Computed values

* β-LiPb: PBEsol density of electronic states g(E) within roughly 0.2 eV on either side of the Fermi level 0.356 states/eV per atom, mean Fermi speed 13.70 10⁵ m/s
* Hf3 Se5 Te1 (P3m1, #156): LDA (remark: doubtful: it includes the strain energy of another functional's geometry) formation energy from the elements -1.23 eV per atom
* Au3 S2 Tl1 (C2/m, #12): r2SCAN avg. NN distance at the Tl site (9 neighbors) 3.418 Å
* B1 lanthanum nitride: LDA Voigt–Reuss–Hill shear modulus 75.88 GPa, aggregate Young's modulus Y (VRH) 192.1 GPa, c11 240.9 GPa, c12 84.82 GPa, c44 74.47 GPa
* C3 Pb2 Ti1 (P3m1, #156): PBEsol cell volume per atom 16.1 Å^3/atom
* Hg2AsI (P3m1): PBEsol formation energy from the elements -0.06 eV per atom
* Hf1 O6 Pb2 Ti1 (P4/mmm, #123), same cell size and shape as Pb₂HfZrO₆: LDA (remark: doubtful) hole effective mass mh* harmonically averaged over directions 1.681 m_e
* C2 Si1 Ta1 (R3m, #160), -0.8% uniaxial strain parallel to [11̄00]: PET-OMAD-S (machine-learned potential) cell volume per atom 12.1 Å^3/atom
* Al1 In1 N10 Sc8 (R3̄m, #166): PET-OMAD-S (machine-learned potential) lowest optical phonon frequency at Γ (imaginary shown as negative) 59.71 cm⁻¹
* TaNbN2 (P3m1): PBE cell volume per atom 13.2 Å^3/atom
* Ba2ZrTiO6 (Pmm2), +0.5% biaxial strain in the (010) plane: MACE-MPA-0 (machine-learned potential) cell volume per atom 14.6 Å^3/atom
* Si5 Sn1 (I4̄m2, #119): PBEsol cell volume per atom 22.1 Å^3/atom
* Cd1 Ga4 Se8 Zn1 (C2, #5): PBEsol avg. NN distance at the Ga site (4 neighbors) 2.432 Å
* cubic perovskite BaRuO3 (Pm-3m): r2SCAN bulk modulus 172 GPa
* Mo3 O1 (P3̄1c, #163): PBEsol lattice parameter along the a axis 4.981 Å, c-axis length 9.740 Å, density 9.642 g cm⁻³, mean nearest-neighbour distance 2.155 Å, shortest O–neighbor distance in the first coordination shell 2.150 Å, largest O–ligand distance in the first coordination shell 2.193 Å
* MgY2GeS6 (P-6m2), at 8 GPa: r2SCAN density of electronic states g(E) within roughly 0.2 eV on either side of the Fermi level 0.255 states/eV per atom
* Al1 Co2 Ti1 (P4/mmm, #123), +2% biaxial strain parallel to (001), zero out-of-plane strain: SevenNet-l3i5 (machine-learned potential) strain-induced change in total energy 10.71 meV/atom, average in-plane stress (tensile positive) 6.617 GPa
* ordered In₀.₇₅Ga₀.₂₅P (Amm2, #38): PBE cell volume per atom 25.4 Å^3/atom
* Zn8S7Se (P3m1): SevenNet-l3i5 (machine-learned potential) formation energy from the elements -0.80 eV per atom
* Mo1 O9 W2 (Cmmm, #65): PET-OMAD-S (machine-learned potential) Voigt–Reuss–Hill shear modulus 108.1 GPa, aggregate Young's modulus Y (VRH) 268.4 GPa
* Ti4AlN3 (P63/mmc), +1% biaxial strain in the (0001) plane: PET-OMAD-S+D3(BJ) (machine-learned potential) cell volume per atom 10.8 Å^3/atom; vs experimental value: unstrained Ti4AlN3 (P63/mmc): volume 11.33 Å³/atom (diffraction)
* Ag3CuI4 (P-43m), +2.4% biaxial strain in the (110) plane: GFN1-xTB (tight binding) computed minimum direct energy gap 2.585 eV
* Mg3 P4 Y2 (P4̄3m, #215): mBJ electron band mass 0.51 m_e
* Cu3 Ga3 Sn2 (P4mm, #99): PBE computed band gap 0.00 eV
* Ge1 N4 Si2 (R3m, #160), +2.4% uniaxial strain parallel to [11̄00]: PBE cell volume per atom 9.2 Å^3/atom
* lead zirconate (I4/m, #87), same cell size and shape as PbTiO₃: r2SCAN+rVV10 electron band mass 0.36 m_e
* AlPS4 (I222): PBE+D3(BJ) computed minimum direct energy gap 2.562 eV
* cupric oxide (P4₂/mmc, #131): WC density of electronic states g(E) within roughly 0.2 eV on either side of the Fermi level 0.559 states/eV per atom, mean Fermi speed 2.964 10⁵ m/s
* ordered In₀.₅Ga₀.₅N (P3m1, #156), [0001]–[11̄00] shear strain: +2.4%: PBEsol lowest optical phonon frequency at Γ (imaginary shown as negative) 104.9 cm⁻¹
* ordered KBr₀.₅I₀.₅ (P4/mmm, #123): CHGNet 0.3.0 (machine-learned potential) cell volume per atom 36.8 Å^3/atom
* O2 Sn1 Zn1 (Cmc2₁, #36): MACE-MPA-0 (machine-learned potential) (remark: doubtful: it includes the strain energy of another functional's geometry) formation energy from the elements -1.27 eV per atom
* Mg5 O6 Zn1 (P31m, #157), +3% biaxial strain parallel to (101̄0), zero out-of-plane strain: rigid-ion Morse (force field) strain-induced change in total energy 16.32 meV/atom, average in-plane stress (tensile positive) 6.866 GPa